First-principles data

| compound | space group | case | experiment | method | remark | result |
|---|---|---|---|---|---|---|
| tetragonal GeSiTi2Zr2 | P4mm | under biaxial strain of -1% in the (001) plane | - | HISS | - | lowest optical phonon at the zone centre (negative if imaginary) 143.0 cm⁻¹ |
| tetragonal Al5RhRu4 | P4/m | - | - | r2SCAN meta-GGA | - | formation energy -0.82 eV/atom |
| tetragonal BCu4P | P4/mmm | - | - | r2SCAN meta-GGA | - | formation energy 0.13 eV/atom |
| Mn3CrRu4 | Im-3m | - | - | r2SCAN meta-GGA | - | volume 13.4 Å³/atom |
| monoclinic As2O2Sr2Te3 | C2/m | - | - | DFT (PBEsol) | - | lowest optical phonon at the zone centre (negative if imaginary) 33.68 cm⁻¹ |
| Sr3Al2As4 | C2/c | +0.75% biaxial strain in the (100) plane | - | r2SCAN meta-GGA | - | lowest optical phonon at the zone centre (negative if imaginary) 55.22 cm⁻¹; mean electronic relative permittivity 7.975; long-wavelength refractive index (mean over directions) 2.824 |
| cubic Be3MgTe4 | P-43m | - | - | WC | - | computed smallest direct gap 1.982 eV |
| Ag2CO3 | P21/m | at 10 GPa | Ag2CO3 (P21/m) at ambient pressure: volume 12.57 Å³/atom (diffraction) | HSE06 hybrid DFT | - | volume 11.2 Å³/atom |
| pilsenite (Bi4Te3) | - | - | a = 4.451, c = 41.888 Å (rhombohedral natural superlattice of Bi2Te3 quintuple layers and Bi bilayers, hexagonal setting, quoted crystal structure determination), density 8.45 g/cm³ (pilsenite) | DFT (PBEsol) | - | lattice constant a 4.439 Å; lattice constant c 41.50 Å; density 8.573 g/cm³; mean distance to the nearest neighbour 3.093 Å |
| Ba2Ca2Au4AsP3 | Cm | - | - | vdW-DF-C09 | doubtful: it includes the strain energy of another functional's geometry | energy of mixing from BaCaAu2As2 and BaCaAu2P2 in the P-3m1 structure 1.848 meV/atom |
| rhombohedral Au4NiPt3 | R-3m | - | - | EAM (force field) | - | shear modulus (Hill average) 43.04 GPa; Young's modulus (Hill average) 120.8 GPa; elastic constant C11 268.0 GPa; elastic constant C12 176.0 GPa; elastic constant C13 173.9 GPa; elastic constant C33 299.9 GPa |
| orthorhombic Bi2BrIS2 | Pmm2 | - | - | SG4 | - | electron effective mass 0.20 m_e |